- BrCaCl5Li2Mg (P1, #1): r²SCAN average high-frequency dielectric constant 2.854, isotropically averaged refractive index n(λ → ∞) 1.689
- ZrSi2 (zirconium disilicide) (Cmcm, #63), biaxial ε_∥ = -2%, (001) plane: HSE06 (remark: without LO-TO splitting) maximum zone-center phonon frequency (no LO-TO splitting) 456 1/cm
- GaMn2Ti (Fm-3m, #225), in the unit cell of WMn2Ga: r²SCAN (remark: doubtful) mean nearest-neighbor separation 2.640 angstrom, mean distance between the titanium site and the 8 closest atoms 2.640 angstrom
- KNaO2Zn (C2/c, #15): r2SCAN+D3(BJ) volume per atom 14.6 A^3/atom [experiment: KNaO2Zn (P21/c): volume = 15.13 Å³/atom (diffraction)]